Simulation summary

GaVO4 (space group Cmcm)
functional: r2SCAN+D3(BJ)
static relative permittivity: 10.2

tetragonal TiZr2Mg (space group P4/mmm)
functional: LDA
E_form: -0.01 eV/atom

Cd2HgSeTe2 (space group Imm2)
functional: HSE06
calculated lowest direct bandgap: 0.853 eV

tetragonal ZnCaSrN2 (space group I4mm)
functional: HSE06
calculated lowest direct bandgap: 1.732 eV

Bi2Ti4O11 (space group C2/m)
functional: HSE06
mean atomic volume: 12.1 Å³ per atom
observed: volume 12.24 Å³/atom (diffraction)

orthorhombic PtPdW (space group Cmcm), +1.2% biaxial strain in the (100) plane
functional: HSEsol
mean atomic volume: 14.8 Å³ per atom

Sb2SnSe5 (space group P1)
functional: B3PW91
calculated E_gap: 2.12 eV

tetragonal BeCd4SeTe4 (space group I-4m2)
functional: SOGGA
E_form: -0.32 eV/atom

InAl5N6 (space group P31m)
functional: PBEsol
mean atomic volume: 11.2 Å³ per atom

L12 Pt3Mn
functional: LDA
net magnetization: 1.02 Bohr magnetons per atom
observed: saturation moment per atom 1.01 μB

triclinic Sc3In3SnGe2Al3 (space group P-1)
functional: r2SCAN
theoretical density: 5.716 g cm⁻³
mean NN distance: 2.882 Å
unit-cell edge length a: 5.867 Å
unit-cell parameter b: 6.229 Å
lattice parameter c: 7.460 Å
Sn–neighbour distance averaged over the 12 closest atoms: 3.074 Å

Fr2CaZnI6 (space group P-3m1)
functional: PBEsol
remark: doubtful
electron effective mass: 0.44 m₀

RbBeCl3 (space group Cmc21), +0.8% uniaxial strain along [001]
functional: r2SCAN
static relative permittivity: 5.3

tetragonal AuMnSc2C (space group P4/mmm), at 4 GPa
functional: r2SCAN
remark: not the ground state
minimum optical phonon frequency ω_min at the Γ point (imaginary modes negative): 80.30 cm-1

CsRb2InBr3Cl (space group Pm), -0.8% biaxial strain in the (001) plane
functional: sX-LDA
calculated E_gap: 3.63 eV

trigonal HfSnS2Se2 (space group P3m1), on the lattice of SnPtS2Se2
functional: optB88-vdW
calculated E_gap: 0.51 eV

Hf4PdHg (space group P4/mmm)
functional: BLYP
minimum optical phonon frequency ω_min at the Γ point (imaginary modes negative): 47.13 cm-1

tetragonal CuScMg (space group I4mm)
functional: PBEsol
minimum optical phonon frequency ω_min at the Γ point (imaginary modes negative): 177.9 cm-1
e-ph resistivity at 300 K (I ∥ ab): 18.00 uOhm cm
phonon-limited resistivity along the c axis at 300 K: 21.22 uOhm cm
electron-phonon coupling parameter: 0.410
electron mean free path (EMFP) at 300 K: 6.054 nm

MgCdZnO3 (space group P-3m1), -3% uniaxial strain along [0001]
functional: r2SCAN
unit-cell edge length a: 3.123 Å
lattice parameter c: 14.94 Å
theoretical density: 6.580 g cm⁻³
mean NN distance: 2.159 Å
shortest Mg–neighbor distance in the first coordination shell: 2.122 Å
maximum distance from Mg to its first-shell neighbors: 2.131 Å

trigonal Ga2LaBaGe2 (space group P-3m1)
functional: PET-OMat-S (machine-learned potential)
isotropic shear modulus μ (Hill approximation): 37.58 GPa
Hill-averaged Young's modulus: 90.42 GPa
C11: 104.6 GPa
C12: 21.91 GPa
C13: 31.96 GPa
C33: 77.65 GPa

monoclinic Au2Rb4HCl (space group P2/m)
functional: PET-OMat-S (machine-learned potential)
K_0: 10 GPa

orthorhombic PtRuMoNb (space group Ama2)
functional: rev-vdW-DF2
average DOS within approximately ±0.2 eV of the Fermi level: 0.957 states/eV per atom

triclinic SnPt5 (space group P-1)
functional: HSE06
mean atomic volume: 15.9 Å³ per atom

tetragonal TiZrHf2N4 (space group P4mm)
functional: PBEsol
C33: 600.1 GPa
C44: 129.6 GPa
Voigt-Reuss-Hill Poisson ratio ν_VRH: 0.245
speed of sound (longitudinal, polycrystalline): 6.962 km s⁻¹
transverse elastic wave velocity in the polycrystal: 4.045 km s⁻¹
Debye characteristic temperature from elastic data: 599.4 K